First-principles data

Within PBEsol, Cu on Al's site next to a vacancy of Al in Al [Fm-3m] (in the lowest form on its migration path) (remark: a rival form or path lies close; this method missed its lab check) is found to have a relaxation volume of -11.6 Å³.
Within LDA + Kubo-Greenwood on PBEsol geometries, random vacancies on the Cu sublattice of CuAl [#12] (3.0 defects per 100 lattice sites, i.e. 6% of the Cu sublattice, static lattice, directionally averaged) (remark: not checked against measurements) is found to have a residual resistivity of 7.8 μΩ cm and a residual resistivity per defect concentration of 2.6 μΩ cm per % of sites.
Within RPBE//rev-vdW-DF2, the carbon adatom layer on (110)-oriented tetragonal-phase MoSi$_2$ with Mo/Si surface termination (slab area 1.25 × 10⁻¹⁴ cm² per cell) (remark: not checked against measurements; the surface itself rearranges; lies above a mixture of thinner and denser layers in rev-vdW-DF2) is found to have a mean formation energy per adsorbate (5.6 per nm², against CH4(g) and H2(g)) of 2.58 eV.
Within r2SCAN ΔSCF on r2SCAN+rVV10 geometries, a Ru atom (bonded to 4 O) of intact adsorbed RuO4 on O-terminated TiN(111) (1 ML of O on the sites of the next N layer, with H on one third of the O atoms) (adsorbed at an areal density of 1.08/nm²) (remark: its lab check passed, but had no case like this; an idealized termination; partly dissociated, with a bond stretched by over 18%; its calibration, in a metal, may not carry over; a bond of the surface opens; less sure for a transition metal in a compound) is found to have a core-level Ru 3d5/2 binding energy (from the Fermi level, calibrated to one measured line) of 281.82 eV.
Within r2SCAN+rVV10, one He atom in amorphous Al2O3 (at one cell's bottleneck, in a ring of 4 Al and 4 O atoms, centred 1.82 Å from the nearest atom of the undisturbed glass, closest contact He to O 1.96 Å, at the transition state) (remark: a learned potential made the glass) is found to have a Bader charge of He of -0.06 e, a largest displacement of an atom of the glass of 0.20 Å and a strain energy of the glass of 0.32 eV.
Within HSE06 on r2SCAN geometries, an O atom (bonded to 2 In and 1 Ga at 1.80 to 2.19 Å) in amorphous oxide of In and Ga in the atomic ratio 1:1 (defect-free, melt-quenched sample 3) (remark: such values missed their lab check; a learned potential made the glass) is found to have a quadrupole coupling C_Q of ¹⁷O of 5.33 MHz.
Within ωB97M(2) with measured sublimation enthalpies, the reaction Rh(hfac)(CO)2(g) + 7/4 O2(g) → Rh(s) + 5/2 CF2O(g) + 1/2 CO2(g) + 4 CO(g) + HF(g) (hfac: hexafluoroacetylacetonate) (remark: the same calculation in ωB97M-V missed its lab check) is found to have a reaction enthalpy at 298 K of -5.45 eV.
Within PBEsol, Mo adatom (single) on Mo(110), top layer Mo_3Al in composition (remark: the same calculation in r2SCAN+rVV10 missed its lab check on metal adatoms; the added element's arrangement is assumed) is found to have an adsorption energy from the free atom (negative if bound) of -5.683 eV.
an added Ru atom in a-SiCN:H (H content 21 at.%) (charge state q = +1, electron chemical potential at midgap, average over the cells' most stable sites) was studied in r2SCAN+rVV10 on r2SCAN geometries (remark: not checked against measurements; the glass is a bond-switching model; the guest binds to a flaw of the glass in some cells; the glass settled further in some cells), where its solution energy (against bulk Ru) equals 1.31 eV and its solution energy (against a free Ru atom) equals -5.37 eV.
Within HISS + transition-state theory with a kT/h prefactor, a near-interface Ge dangling bond with two Si and one Ge back-bonds at SiO$_2$ on strain-relaxed Si$_{0.25}$Ge$_{0.75}$(001) (0.9 Å into the Si0.25Ge0.75 from interface 1, total charge +1, reaction: Ge-H + H on an anion → bare Ge + H2) (remark: one path at one site in one model; the same calculation in HSE06 missed its lab check) is found to have a log10 of the zero-point-corrected reverse rate per second (at 125 °C) of 6.4 and a log10 of the zero-point-corrected reverse rate per second (at 400 °C) of 9.3.
Within DD-r2SCAN, As on O's site in β-Ga2O3 [C2/m] (on the O site with 4 Ga neighbours at a mean 2.01 Å, net spin 1 μB at charge +4 and 0 μB at charge +3) (remark: it has rearranged away from the named sites; one charge is never the lowest (negative U); an unsure charge correction; the host also self-traps holes; such values missed their lab check) is found to have a vertical emission energy if radiative (hole capture at charge +3) of 0.81 eV and a vertical photoionization energy (hole release from charge +4) of 4.09 eV.
The reaction O-H* + Ru(EtCp)2 → O-Ru(EtCp)* + EtCpH (Ru(EtCp)2 = bis(ethylcyclopentadienyl)ruthenium) at a full inhibitor layer of acetic acid (bound by AcOH + OH* → C2H3O2* + H2O; 6.7 per nm²), less one molecule per cell, on amorphous HfO$_2$ with 6.7 OH/nm² (1.19 nm² slab cell, gas phase at 10 Pa) was studied in transition-state theory on rev-vdW-DF2//r2SCAN+rVV10 (remark: not checked against measurements; a surface atom is drawn up, over an unknown barrier; an unconfirmed saddle; one patch of a glass that a learned potential made; with estimated vibrations), where its Arrhenius activation energy of the reaction from the adsorbed state (250 °C) equals 2.51 eV, its log10 of the rate constant of the reaction from the adsorbed state in s⁻¹ (250 °C) equals -11.7 and its log10 of the reaction probability per collision (250 °C) equals -25.3.
Within r2SCAN+rVV10, the band of the symmetric C-H stretch of CH3 bonded to N (4 modes per cell) at the reacting site after the step O-H* + HfCp(NMe2)3 → O-Hf(C5H5)(NMe2)2* + HNMe2 on α-cristobalite SiO$_2$(101) with a single-silanol density of 4.9 nm⁻² (computational cell 1.6 nm² in area) (remark: the product may have lower forms) is found to have a mean length of the stretching bonds of 1.100 Å and a Cartesian force constant between the bond's two atoms (along the bond) of 27.8 eV/Å².
W on In's site next to a vacancy of Zn in InGaZnO4 [P2/m] (Ga and Zn ordered in rows, charge +2, spin 1/2, on the In site with 6 O at a mean 2.19 Å, about C1 symmetry, nucleus: O with 1 Zn at 1.99 Å and 3 In at 2.16 to 2.18 Å, 2.92 Å from the atom with the most spin) was studied in DD-PBE0 on HSE06 geometries (remark: not fully relaxed), where its isotropic ¹⁷O hyperfine coupling a equals -2.49 MHz, its axial ¹⁷O hyperfine coupling b (A∥ = a + 2b) equals -3.26 MHz, its quadrupole coupling eQVzz/h of ¹⁷O equals -0.70 MHz and its net spin on the atom (in its Voronoi cell) equals 0.016 electrons.
The reaction N-MoF5* + NH3 + NH3 → N-MoF4(NH2)* + NH3·HF (co-reactant's ligand exchange; following N-H* + MoF6 → N-MoF5* + HF; the grafted Mo is bonded to one N of the surface; one surface proton has also moved) on β-Si3N4(0001) with 6.0 NH2 and 6.0 NH per nm² (1.50 nm² cell) was studied in ωB97M-V//r2SCAN+rVV10 (remark: r2SCAN+rVV10 missed its lab check on barriers; the relay never takes the proton), where its activation barrier (from the adsorbed state) equals 0.73 eV, its transition-state energy (relative to the separated reactants) equals -0.28 eV and its reverse barrier (from an intermediate) equals 0.54 eV.
The etch step (*NH)(*O)SiF2 + HF(g) → (*O)SiF3···*NH2 (HF adding across the Si-N back bond; once the site has reacted with 1 HF) on a-Si$_2$N$_2$O slab carrying 1.7 NH$_2$, 3.4 OH and 3.4 NH per nm² of surface (Si–F = 1.58/1.60 Å, Si–O = 1.62 Å and Si–N = 1.68 Å at the reacting Si before the step, 1.18 nm² supercell) was studied in RPBE//r2SCAN+rVV10 (remark: not checked against measurements; its edge-sharing tetrahedra may be unusually reactive; one patch of a glass that a learned potential made; one site of one small amorphous model; the surface is metastable, as it has a lower form), where its reaction energy (from the separated reactants to the product) equals 0.12 eV.
a single Mo adatom on Al-substituted Ru(0001) (Al in 1/4 of the top layer) was studied in PBEsol (remark: the added element's arrangement is assumed), where its distance to the nearest Ru atom (at the easiest hop's saddle) equals 2.18 Å, its height above the clean surface's outermost atom (at the easiest hop's saddle) equals 1.51 Å, its Bader charge (at the easiest hop's saddle) equals 0.04 e and its magnitude of its Hirshfeld spin moment (at the easiest hop's saddle) equals 0.00 μB.
Within HSE06, Al substituting for Ga in free-standing monolayer GaTe (remark: not checked against measurements) is found to have a formation energy when neutral (from fcc Al and solid Ga) of -0.13 eV.
Within CCSD(T)//ωB97X-D3(BJ), the gas-phase DEA reaction NbF$_2$Cl$_2$ + e⁻ → NbFCl$_2$⁻ + F (remark: not checked against measurements) is found to have a thermochemical threshold energy at 0 K of 3.85 eV.
Within r2SCAN-D4//ωB97X-D3(BJ), gaseous WOCl4(AsH3) (name: (arsine)tetrachlorooxotungsten) (remark: not checked against measurements; DFT may falsely share the charge between the ion's pieces) is found to have an adiabatic ionization energy (the cation is in loosely held pieces) of 9.01 eV.
the aqueous equilibrium [ZnF3(H2O)2]⁻ + F⁻ ⇌ [ZnF4]²⁻ + 2 H2O was studied in PBE0-D3(BJ)/SMD//B3LYP-D4 with 12 explicit outer waters (remark: the same calculation in ωB97M-V/SMD missed its lab check; the method's mean absolute error on like measurements is 2.2 log units), where its log10 of the binding constant at 25 °C equals -2.2.
Substitutional Fe on the Zr site in monoclinic zirconium(IV) oxide [#14] (charge 0, spin 2, about C1 symmetry, nucleus: O with 1 Fe at 2.00 Å and 3 Zr at 2.20 to 2.36 Å, 2.0 Å from the atom with the most spin) was studied in HSE06 (remark: the ground state is unsure), where its net p spin on the atom (in its PAW sphere) equals -0.026 electrons.
An inhibitor layer of ethanol (bound by EtOH → C2H5O* + H*, opening a bond of the surface) on Si(100)-2×1:H, with a single H on every dimer atom (1.18 nm² of surface per supercell) was studied in optB88-vdW//r2SCAN+rVV10 (remark: r2SCAN+rVV10 missed its lab check on layers' densities and losses; this layer may not form), where its saturation coverage (until sites run out or further molecules gain over 0.5 eV less than the first) equals 3.4 molecules per nm².
As measured, TaB (Cmcm) has a volume of 11.21 Å³/atom (diffraction). CrB-type tantalum monoboride was studied in rev-vdW-DF2, where its volume equals 11.3 Å³/atom.
tetragonal P42/nmc ZrO$_2$ with Mg substituting 3.12% of the cation sites and charge-compensating vacancies on 1.56% of the O sites (-2% biaxial strain relative to the polar phase's (001) plane, lowest-energy orientation for this phase, one Zr$_{31}$MgO$_{63}$ SQS cell) was studied in LDA (remark: not checked against measurements), where its calculated band gap (counting any defect levels) equals 3.82 eV.
The band of the Al-N stretch of NH2 bonded to Al (mixed with the motion of the slab's own bonds; one mode per cell) at the reacting site after the step N-H* + SiMe3(NMe2) → N-SiMe3* + HNMe2 on AlN(10-10), with one NH2 on each top Al and one H on each top N (0.9 nm² cell) was studied in PBEsol (remark: the product may have lower forms), where its harmonic wavenumber equals 707 cm-1.
Within r2SCAN+rVV10, anatase TiO$_2$:Sr,F (1 Sr replacing Ti, 2 F replacing O, 16-formula-unit cell) (energetically most favorable arrangement found, stress-free (P$\bar{4}$m2), referred to the ideal anatase cell with a ≤ b) (remark: this method missed its lab check) is found to have a soft-mode frequency along a of 246 cm-1, a soft-mode frequency along b of 246 cm-1, a soft-mode frequency along c of 311 cm-1, a soft-mode share of the ionic permittivity along a of 0.28, a soft-mode share of the ionic permittivity along b of 0.28 and a soft-mode share of the ionic permittivity along c of 0.45.
Within ωB97M-V/SMD//B3LYP-D4 with no outer waters, [Mn(HPO$_4$)(H$_2$O)$_5$] in water (octahedral, sextet, ligand bound by 1 phosphoryl O, protonated at phosphoryl O; ligand, in any protonation state: phosphate) is found to have an intrinsic atomic orbital charge on Mn of 1.45 e, an intrinsic atomic orbital charge on the HPO4 ligand of -1.68 e, a mean intrinsic atomic orbital charge per water ligand of 0.05 e, an intrinsic atomic orbital charge on the most positive H of 0.432 e and a spin population on Mn of 4.80.
Within r2SCAN+rVV10, the reaction HfCl4 → HfCl3* + Cl* at a full inhibitor layer of aniline (bound by aniline → C6H6N* + ½ H2; 4.3 per nm²), less one molecule per cell, on clean (110)-oriented NiAl surface (0.92 nm² of surface per supercell) (remark: not checked against measurements; the top may be a constrained point on the way into the layer) is found to have a transition-state energy (relative to the separated reactants) of -0.09 eV and a shift of the transition-state energy by the inhibitor (inhibited less uninhibited surface, each at its best site) of 1.09 eV.
Hf$_2$Si (dihafnium silicide) [#140] was studied in r2SCAN with spin–orbit coupling (remark: not checked against measurements), where its squared Drude plasma energy (along a) equals 7.59 eV² and its squared Drude plasma energy (along c) equals 21.2 eV².
Within RPBE//r2SCAN+rVV10, the ligand transfer F* + Hhfac → hfac* + HF, which hands hfac to a top Zn atom (originally bonded to 5 F) on ZnF2(110) (1.65 nm² cell) (remark: not checked against measurements; the product has a lower form) is found to have a reaction energy (from the separated reactants to the separated products) of 1.02 eV.
the gas-phase dissociation guan⁺ (rearranged) → (CH3)2NCNCH(CH3)2 + NiPr⁺ (rearranged) (parent molecule: the neutral radical of the N,N'-diisopropyl-2-dimethylamidoguanidinato ligand) was studied in ωB97M-V//ωB97X-D3(BJ) (remark: not checked against measurements), where its dissociation energy at 0 K equals 4.28 eV.